Computed values

SevenNet-0 (machine-learned potential) run on η-AuSn4 (Ccce) finished: atomic volume = 26.5 Å³/atom; vs experiment: AuSn4 (Aea2): volume = 24.84 Å³/atom (diffraction)
BLYP run on antifluorite Li2Se, substitutional Cl on the Se site (Cl(Se)), substituted fraction x = 1/16 (remark: doubtful) finished: net μ_spin per cell = 0.000 μB, largest on-site spin moment = 0.000 μB
PBEsol run on Ti3NbCN3(010) surface (Cm, #8), d_slab = 4.5 Å finished: avg. NN distance rNN = 2.058 Å, slab thickness between the outermost nuclei = 3.135 Å, minimum atomic pair distance r_min = 1.997 Å
r2SCAN run on InGaAlP3(11-20) surface (P3m1, #156), d_slab = 4.0 Å finished: electron affinity χ = 3.67 eV